First-principles data

A neutral missing Co atom (site 2 of 2) in Ta-Co-Al compound TaCo₆Al [P6̄m2] (24-atom cell, chemical potentials of the pure elements) was studied in PET-OMat-S (machine-learned potential), where its defect formation enthalpy ΔHf equals 1.43 eV. Within DFT-PBEsol, NdCoAsO [P4/nmm] is found to have a unit cell dimension a of 3.889 Å, a c lattice constant of 8.162 Å, a density ρ of 7.913 g/cm3, an average nearest-neighbor distance of 2.287 Å and a minimum interatomic distance of 2.275 Å. Experiment gives it a = 3.979, c = 8.298 Å (tetragonal ZrCuSiAs-type (1111), 5 K, synchrotron X-ray powder diffraction). the Ba-Sr-Mg compound Ba₆Sr₅Mg [C2/m] was studied in DFT-PBEsol (remark: doubtful: it relaxed to a cell whose proportions differ from the given one's by over 8%), where its calculated bandgap energy equals 0.00 eV. Within DFT-HSE06, Ru substituting for Rh in Sr-Rh-Ag compound Sr₅RhAg₂ [P1̄] (site fraction 1/4) is found to have a substitution energy of 2.15 eV.